{"compound": "SnAu2Mg", "space_group": "Fm-3m, No. 225", "method": "PBE", "volumetric mass density [g/cc]": 11.11, "energy above the convex hull of competing phases [meV/atom]": 77, "crystal binding energy relative to isolated atoms [eV/atom]": 3.01, "DOS at the Fermi level [per eV per atom]": 0.31}
{"compound": "Re2NdSi2B", "space_group": "P4/mmm, No. 123", "method": "r2SCAN", "remark": "4f moments left out", "net magnetic moment μ [μB/atom]": 0.0}
{"compound": "NiIn2S4", "space_group": "P-3m1", "method": "r2SCAN", "volumetric mass density [g/cc]": 4.30, "crystal binding energy relative to isolated atoms [eV/atom]": 3.68, "measured": "NiIn2S4 (spinel, Fd-3m): density = 4.794 g/cm³ (X-ray density)"}
{"compound": "MgCaTe2", "space_group": "P4/nmm, No. 129", "method": "r²SCAN+rVV10", "volumetric mass density [g/cc]": 4.56, "crystal binding energy relative to isolated atoms [eV/atom]": 3.69}
{"compound": "RhScAs", "space_group": "P-62m, No. 189", "method": "r2SCAN", "bulk elastic modulus [GPa]": 158}
{"compound": "MnSrLi3N3", "space_group": "R-3, No. 148", "method": "r2SCAN", "volumetric mass density [g/cc]": 3.67, "energy above the convex hull of competing phases [meV/atom]": -21, "crystal binding energy relative to isolated atoms [eV/atom]": 3.78}
{"compound": "BiGdBa2O6", "space_group": "R-3, No. 148", "method": "r2SCAN", "average volume per atom [Å³ per atom]": 16}
{"compound": "ZnRbAs", "space_group": "P63/mmc, No. 194", "method": "r2SCAN", "average volume per atom [Å³ per atom]": 28}
{"compound": "Bi2EuO4I", "space_group": "P4/mmm, No. 123", "method": "r2SCAN", "formation energy from the elements [eV/atom]": -1.9}
{"compound": "L12 TiPd3", "space_group": "Pm-3m", "method": "the RPA on formation and cohesion (on PBEsol's orbitals)", "remark": "from hcp Ti", "formation energy in the random phase approximation [eV/atom]": -0.68, "measured": "TiPd3 (P63/mmc): formation enthalpy = -260 kJ/mol (powder, direct synthesis calorimetry)"}
{"compound": "HfO2", "space_group": "Pca21", "method": "r2SCAN", "calculated smallest valence-to-conduction band separation at the same k-point [eV]": 5.16, "measured": "HfO2 (monoclinic, P21/c): smallest direct gap = 5.61 eV (powder, 300 K, diffuse reflectance)"}
{"compound": "AlKSi", "space_group": "P63/mmc, No. 194", "method": "LAK", "net magnetic moment μ [μB/atom]": 0.0}